Calculations on zincite (ZnO) with DFT (PBE) yield a lowest q = 0 optical phonon frequency ν_opt (minus sign if imaginary) of 110.1 cm-1.

With DFT (PBE), we obtain for W2N (space group P-3m1) an electronic DOS in a window of about ±0.2 eV centered on the Fermi energy of 0.647 states/eV per atom and an average electron speed at the Fermi level of 4.645 10⁵ m/s.

Calculations on tetragonal Li2TiWO6 (space group P4/m, No. 83) with DFT (PBEsol) yield a C33 of 495.1 GPa and a C44 of 75.93 GPa.

With PW91, we obtain for Ti3Fe5 (space group Im-3m) a magnetization M of 0.54 μB per atom.

With DFT (PBE), we obtain for tetragonal In3GaSe4 (space group I422, No. 97) (+2.4% biaxial strain in (110), no Poisson relaxation) a strain energy per atom of 6.104 meV/atom and an average in-plane stress (tensile positive) of 1.369 GPa.

With SevenNet-0 (machine-learned potential), we obtain for monoclinic In8P3As2Sb3 (space group Pm, No. 6) (-1.5% (100) biaxial strain) a volume per atom of 30.4 Å3/atom.

Calculations on zincblende GaP (space group F-43m, No. 216) (+2.4% (001) biaxial strain) with DFT (PBE) (remark: doubtful) yield a static k value of 13.5. Experimentally, unstrained GaP (zincblende, F-43m) has a static permittivity of 11.1 (298 K).

With DFT (PBEsol), we obtain for orthorhombic In3GaAlP5 (space group Imm2, No. 44) (+5.4% [100]/[010] shear strain) a computed bandgap of 0.96 eV.

Calculations on monoclinic Sc2BiFeO6 (space group Cm, No. 8) with DFT (PBEsol) yield a highest spin magnetic moment among all atomic sites of 3.785 Bohr magnetons.

With PBE+D3(BJ), we obtain for a sheet of In2SeS an average in-plane Young's modulus Y_2D of 50.52 N/m.

Calculations on orthorhombic Ti2Pd3 (space group Cmcm, No. 63) (+1.2% [010]/[001] shear strain) with r2SCAN meta-GGA yield an electronic DOS in a window of about ±0.2 eV centered on the Fermi energy of 0.678 states/eV per atom.

Calculations on a sheet of InS (+2.4% biaxial strain in its plane) with HSE06 hybrid DFT yield a computed bandgap of 2.48 eV.

Calculations on trigonal HgSnNAs (space group P3m1, No. 156) with DFT (PBE) (remark: without LO-TO splitting) yield an ω_max(Γ) of 520 cm-1.

Calculations on tetragonal VTaO4 (space group P-4m2, No. 115) with r²SCAN0 (remark: doubtful: the step to a band edge, which was taken from another method's bands, may not hold here) yield a computed bandgap of 3.92 eV.

With DFT-LDA, we obtain for trigonal SnSi5 (space group P3m1, No. 156) (+1% (0001) biaxial strain) (remark: doubtful: the gap is so narrow that the bands may be crossed or inverted) a computed smallest direct gap of 0.330 eV.

Calculations on A15 V3Si (space group Pm-3n) (on the lattice of V3Ge) with DFT (PBEsol) yield a lowest q = 0 optical phonon frequency ν_opt (minus sign if imaginary) of 86.14 cm-1.

With SevenNet-0 (machine-learned potential), we obtain for delafossite CuRhO2 (-1.5% (0001) biaxial strain) a lowest q = 0 optical phonon frequency ν_opt (minus sign if imaginary) of 96.21 cm-1.

Calculations on monoclinic Ge8SSe7 (space group Cm, No. 8) (+2.4% (001) biaxial strain) with rev-vdW-DF2 yield a CBM effective mass of 0.27 m_e.

With GFN1-xTB (tight binding), we obtain for rhombohedral WTi3C4 (space group R-3m, No. 166) (-1% (0001) biaxial strain) a volume per atom of 9.5 Å3/atom.

With PET-OMat-S (machine-learned potential), we obtain for rhombohedral MgHgZn4S6 (space group R3m, No. 160) (remark: without LO-TO splitting) an ω_max(Γ) of 377 cm-1.

With DFT (PBE), we obtain for triclinic HfGeZr2O8 (space group P1, No. 1) ([100] axis strained uniaxially by -1.5%) a computed smallest direct gap of 4.095 eV.

With r2SCAN meta-GGA, we obtain for a freestanding sheet of AlSe a m_h* (harmonic average over directions) of 2.696 m_e.

Calculations on orthorhombic InBi (space group Pmmn, No. 59) with r2SCAN meta-GGA yield a volume per atom of 29.9 Å3/atom. In experiments on InBi (P4/nmm), the volume is 29.88 Å³/atom (diffraction).

With r2SCAN meta-GGA, we obtain for Pb2HfTiO6 (space group Fm-3m) a m_h* (harmonic average over directions) of 0.469 m_e.